Simulation summary

* Sr2Cu2HfSe5 (C2/m), (010) surface, 4.0 Å film: rev-vdW-DF2 E_vac − E_CBM 3.39 eV
* tetragonal copper bismuth oxide (I4/mmm, No. 139), (100) surface plane, 7.8 Å thick film: LDA workfunction 5.29 eV; vs observed: Bi2CuO4 (P4/ncc): work function 5.79 eV (film, UPS secondary-electron cutoff)
* cubic AgCuSn (F-43m, No. 216), (110) surface plane, 10.7 Å thick film: r2SCAN (remark: doubtful) D(E) averaged from about 0.2 eV below to about 0.2 eV above EF 0.427 states/eV per atom
* VSe2H (R3m): r²SCAN+D3(BJ) heat of formation -0.61 eV/atom